Simulation summary

Task: estimate the MGGAC result for elemental sulfur in P3₂21, trigonal.
Answer: theoretical largest energy gap near the Fermi level 2.991 eV and theoretical electronic gap between occupied and empty levels 2.991 eV
In the lab, S (Fddd) shows a band gap of 2.65 eV (298 K).

Q: What does DFT (PBEsol) give for a V_Ba⁰ center in Mg₂BaS₃ in Immm, orthorhombic (supercell size: 30 atoms) (remark: doubtful: the moment doesn't fit the electron count, so bands are partly filled on this k-mesh)?
A: The theoretical largest energy gap near the Fermi level is 2.458 eV and the theoretical electronic gap between occupied and empty levels is 0.000 eV.

Q: What does hybrid DFT (HSE06) give for 2H-aluminium nitride?
A: The theoretical largest energy gap near the Fermi level is 5.613 eV and the theoretical electronic gap between occupied and empty levels is 5.613 eV.
In experiments on it, the band gap is 6.2 eV (2H, 300 K).

Task: estimate the DFT (r2SCAN) result for a Liᵢ⁰ center in titanium orthosilicate in F-43m, cubic (supercell size: 24 atoms).
Answer: theoretical largest energy gap near the Fermi level 4.584 eV and theoretical electronic gap between occupied and empty levels 0.000 eV

Q: What does DD-RSH-CAM give for a neutral Sn-on-Pt antisite in SnPtO4 in P2/m (24-atom cell)?
A: The theoretical largest energy gap near the Fermi level is 3.128 eV and the theoretical electronic gap between occupied and empty levels is 3.128 eV.

Q: What does hybrid DFT (HSE06) give for Zn₄CdMgO₆ in Pm, monoclinic?
A: The theoretical largest energy gap near the Fermi level is 2.252 eV and the theoretical electronic gap between occupied and empty levels is 2.252 eV.

Task: estimate the r²SCAN+rVV10 result for an Ag_Zn center in wurtzite zinc monoselenide (1/18 substitution).
Answer: theoretical largest energy gap near the Fermi level 1.715 eV and theoretical electronic gap between occupied and empty levels 0.000 eV
Experiment gives ZnSe (P63mc) a band gap of 2.87 eV (at 15 K, by transmission spectroscopy, on a single crystal).

Task: estimate the hybrid DFT (HSE06) result for an isolated sheet of Sn₂CdO₂Br₂.
Answer: theoretical largest energy gap near the Fermi level 3.351 eV and theoretical electronic gap between occupied and empty levels 3.351 eV